DFT results

Calculations on MoRh5 [Cmmm] with SevenNet-l3i5 (machine-learned potential) yield a ΔH$_{f}$ of -0.1 eV/atom. Calculations on AlB$_{3}$N$_{3}$P [P-6m2] with r2SCAN+rVV10 yield a ΔH$_{f}$ of 1.4 eV/atom. With DFT (r2SCAN), we obtain for Pb$_{4}$Se$_{5}$Zn [R-3m] a ΔH$_{f}$ of -0.6 eV/atom. Calculations on HfSn$_{2}$Ti$_{3}$ [P-3m1] (P-3m1 order with 43% unlike pairs) with DFT-PBEsol yield a ΔH$_{f}$ of -0.3 eV/atom. With DFT (r2SCAN), we obtain for C$_{4}$CrV$_{3}$ [P4/mmm] a ΔH$_{f}$ of -0.4 eV/atom. With DFT (LDA), we obtain for C$_{18}$H$_{10}$Cl$_{2}$O$_{2}$Se$_{2}$ [P-1] (remark: doubtful: it includes the strain energy of another functional's geometry) a ΔH$_{f}$ of -0.1 eV/atom. Calculations on CCoFeSi$_{2}$Y$_{2}$ [Cm] with DFT-PBEsol yield a ΔH$_{f}$ of -0.8 eV/atom. With DFT (LDA), we obtain for Ba3SrPb2O8 [Amm2] (remark: doubtful: it includes the strain energy of another functional's geometry) a ΔH$_{f}$ of -2.5 eV/atom. Calculations on AlPd$_{2}$Pt$_{2}$ [I4/mmm] with SCAN+rVV10 yield a ΔH$_{f}$ of -0.5 eV/atom. Calculations on GaAl4N2P3 [R3m] with PET-MAD-S 1.6 (machine-learned potential) yield a ΔH$_{f}$ of -0.6 eV/atom. Calculations on Al4SSe5 [C2/m] with DFT (r2SCAN) yield a ΔH$_{f}$ of -0.9 eV/atom. Calculations on IrSn$_{2}$ [Fm-3m] with vdW-DF-C09 yield a ΔH$_{f}$ of -0.2 eV/atom. With SevenNet-0 (machine-learned potential), we obtain for Ge$_{2}$NiRuSc [I-4m2] a ΔH$_{f}$ of -0.6 eV/atom. Calculations on Au$_{4}$LaSn [F-43m] with DFT-PBEsol yield a ΔH$_{f}$ of -0.5 eV/atom. With rev-vdW-DF2, we obtain for MgZnZr [P4/nmm] a ΔH$_{f}$ of -0.1 eV/atom. Calculations on B$_{4}$HfN$_{4}$Zr$_{7}$ [Cm] with DFT (r2SCAN) yield a ΔH$_{f}$ of -1.4 eV/atom. Calculations on Si$_{4}$TaW [P4/nmm] with revTPSS (remark: doubtful: it includes the strain energy of another functional's geometry) yield a ΔH$_{f}$ of -0.5 eV/atom. Calculations on Pb4MgSe2Te3 [I4mm] with DFT-PBEsol yield a ΔH$_{f}$ of -0.5 eV/atom. Calculations on AuH$_{2}$LiS$_{2}$ [Pm] with DFT-PBEsol yield a ΔH$_{f}$ of -0.3 eV/atom. With DFT (LDA), we obtain for HfSSe$_{3}$Te$_{2}$Zr$_{2}$ [Cm] (remark: doubtful: it includes the strain energy of another functional's geometry) a ΔH$_{f}$ of -1.2 eV/atom. With DFT-PBEsol, we obtain for eta-AuSn$_{4}$ [Ccce] a ΔH$_{f}$ of -0.1 eV/atom. In experiments on AuSn4 (η, PtSn4 type, Aea2), the formation enthalpy is -39.5 kJ/mol. With DFT-PBEsol, we obtain for C$_{4}$Ge$_{2}$Pb$_{3}$Sn$_{3}$ [Pmm2] a ΔH$_{f}$ of 0.9 eV/atom. Calculations on HfIrMnRh [F-43m] with RPA@PBEsol (remark: doubtful: it includes the strain energy of another functional's geometry) yield a ΔH$_{f}$ of -0.8 eV/atom. With DFT (r2SCAN), we obtain for La$_{3}$NiO [Pm-3m] a ΔH$_{f}$ of -1.1 eV/atom. With rev-vdW-DF2, we obtain for CdMgO$_{4}$Pb$_{2}$ [Pmm2] a ΔH$_{f}$ of -1.4 eV/atom. Calculations on Ca$_{8}$CdInZn$_{6}$ [Cmmm] with DFT (r2SCAN) yield a ΔH$_{f}$ of -0.3 eV/atom. With LAK, we obtain for WAs$_{2}$ (tungsten diarsenide) [C2/m] (remark: doubtful: it includes the strain energy of another functional's geometry) a ΔH$_{f}$ of 0.1 eV/atom. Calculations on Sr2PbO4 [I4/mmm] with DFT (r2SCAN) yield a ΔH$_{f}$ of -2.2 eV/atom. In the lab, Sr2PbO4 (Pbam) shows a formation enthalpy of -1565 kJ/mol (powder, 298.15 K, isoperibol solution calorimetry in 6M HCl). Calculations on Cd$_{2}$OSe [I-42d] with hybrid DFT (HSE06) yield a ΔH$_{f}$ of -0.8 eV/atom. Calculations on MoSe$_{3}$TeV [Cm] with r2SCAN+D3(BJ) yield a ΔH$_{f}$ of -0.6 eV/atom. With r2SCAN+rVV10, we obtain for Br$_{4}$OTe [I4/m] a ΔH$_{f}$ of -0.5 eV/atom. With DFT (LDA), we obtain for CuMoSe4 [P1] (P1 order with 67% unlike pairs) (remark: doubtful: it includes the strain energy of another functional's geometry) a ΔH$_{f}$ of -0.2 eV/atom.